[MACE-MPA-0 (machine-learned potential)] Co2NiSn2S2 in #12 (remark: without LO-TO splitting): top zone-centre optical mode = 368 cm⁻¹
[PET-MAD-S 1.6 (machine-learned potential)] HfZrTi2Si4 in #47 (remark: without LO-TO splitting): top zone-centre optical mode = 360 cm⁻¹
[DFT-PBEsol] rock-salt PbTe, -1.2% uniaxial strain along [001] (remark: without LO-TO splitting): top zone-centre optical mode = 57 cm⁻¹; vs expt.: unstrained PbTe (rocksalt, Fm-3m): highest zone-centre phonon = 31.46 cm⁻¹ (296 K, inelastic neutron scattering)
[revPBE+D3(BJ)] 2H-SnS2, +2% uniaxial strain along [1-100] (remark: without LO-TO splitting): top zone-centre optical mode = 332 cm⁻¹; vs expt.: unstrained SnS2 (P-3m1): highest zone-centre phonon = 339 cm⁻¹ (single crystal, room-temperature far-infrared reflectivity)
[PET-OMat-S (machine-learned potential)] gamma-MoC in #187, at 3 GPa (remark: without LO-TO splitting): top zone-centre optical mode = 594 cm⁻¹
[PET-OMat-S (machine-learned potential)] In4BSb5 in #8 (remark: without LO-TO splitting): top zone-centre optical mode = 508 cm⁻¹
[PET-OMAD-S (machine-learned potential)] Li2SnWO6 in #83 (remark: without LO-TO splitting): top zone-centre optical mode = 860 cm⁻¹
[PET-OMAD-S (machine-learned potential)] In2PAs in #115 (remark: without LO-TO splitting): top zone-centre optical mode = 297 cm⁻¹
[SevenNet-0 (machine-learned potential)] Ag5NiSn2 in #6 (remark: without LO-TO splitting): top zone-centre optical mode = 153 cm⁻¹
[PBEsol+D3(BJ)] Al3P2As in #156 (remark: without LO-TO splitting): top zone-centre optical mode = 447 cm⁻¹
[rigid-ion Morse (force field)] 2H delafossite CuAlO2, -1.5% uniaxial strain along [0001] (remark: without LO-TO splitting): top zone-centre optical mode = 1042 cm⁻¹; vs expt.: unstrained CuAlO2 (delafossite 3R, R-3m): highest zone-centre phonon = 773 cm⁻¹ (powder, 300 K, Raman spectroscopy)
[DFT-PBE] TaS2, two-dimensional (2D) nanosheet, +2% biaxial strain in its plane (remark: without LO-TO splitting): top zone-centre optical mode = 380 cm⁻¹
[PET-OMat-S (machine-learned potential)] Sn3Ge3N8 in #6 (remark: doubtful: the cell isn't fully relaxed; without LO-TO splitting): top zone-centre optical mode = 807 cm⁻¹
[MACE-MPA-0 (machine-learned potential)] Sb2SeTe2, two-dimensional (2D) nanosheet, -1% uniaxial strain along a shortest lattice vector (remark: without LO-TO splitting): top zone-centre optical mode = 189 cm⁻¹
[DFT-PBE] FeCo2Sn3 in #65 (remark: doubtful; without LO-TO splitting): top zone-centre optical mode = 251 cm⁻¹
[DFT-PBEsol] Ge3C in P-4m2 (remark: without LO-TO splitting): top zone-centre optical mode = 581 cm⁻¹
[DFT (LDA)] rock-salt TiN in #225, +1% uniaxial strain along [001], other dimensions held (remark: without LO-TO splitting): top zone-centre optical mode = 551 cm⁻¹
[PET-MAD-S 1.6+D3(BJ) (machine-learned potential)] SnSSe in #164 (remark: without LO-TO splitting): top zone-centre optical mode = 338 cm⁻¹
[PET-OMAD-S (machine-learned potential)] Ge3Si7 in #160 (remark: without LO-TO splitting): top zone-centre optical mode = 489 cm⁻¹; vs expt.: Ge3Si7 (alloy, Fd-3m): highest zone-centre phonon = 499 cm⁻¹ (film, Raman)
[PET-OMAD-S (machine-learned potential)] OsAl2 in I4/mmm, +1.6% biaxial strain in the (001) plane, other dimensions held (remark: without LO-TO splitting): top zone-centre optical mode = 435 cm⁻¹
[r²SCAN+rVV10] 1T-HfSe2 in #164, +2.25% shear strain between [11-20] and [0001] (remark: without LO-TO splitting): top zone-centre optical mode = 222 cm⁻¹
[rev-vdW-DF2] CdGeO2 in #99 (remark: without LO-TO splitting): top zone-centre optical mode = 454 cm⁻¹
[GFN1-xTB (tight binding)] SnZr3S2Se6 in Pm (remark: doubtful: it relaxed to a cell whose proportions differ from the given one's by over 8%; without LO-TO splitting): top zone-centre optical mode = 346 cm⁻¹
[PET-OMat-S (machine-learned potential)] Ge13C3 in #8 (remark: without LO-TO splitting): top zone-centre optical mode = 610 cm⁻¹
[MACE-MPA-0 (machine-learned potential)] TiNbO4 in #166 (remark: without LO-TO splitting): top zone-centre optical mode = 489 cm⁻¹
[DFT-PBE] ScInN2 in #166, at 8 GPa (remark: without LO-TO splitting): top zone-centre optical mode = 595 cm⁻¹
[PET-OMAD-S (machine-learned potential)] MgAu2SnSe4 in #12 (remark: without LO-TO splitting): top zone-centre optical mode = 250 cm⁻¹
[EAM (force field)] W3Ta4 in #160 (remark: doubtful: it relaxed to a cell whose proportions differ from the given one's by over 8%; without LO-TO splitting): top zone-centre optical mode = 154 cm⁻¹
[revPBE+D3] zinc-blende CdS, +1.5% uniaxial strain along [111], other dimensions held (remark: without LO-TO splitting): top zone-centre optical mode = 242 cm⁻¹; vs expt.: CdS (F-43m): highest zone-centre phonon = 246 cm⁻¹ (film, 4.1 nm, 100 K, in situ resonant Raman)
[MACE-MPA-0 (machine-learned potential)] Ba2TiPbO6 in #123 (remark: without LO-TO splitting): top zone-centre optical mode = 643 cm⁻¹
[PET-OMAD-S (machine-learned potential)] CaN2 in #139 (remark: without LO-TO splitting): top zone-centre optical mode = 1563 cm⁻¹
[EAM (force field)] TiAl in #187, +1.6% biaxial strain in the (11-20) plane (remark: without LO-TO splitting): top zone-centre optical mode = 260 cm⁻¹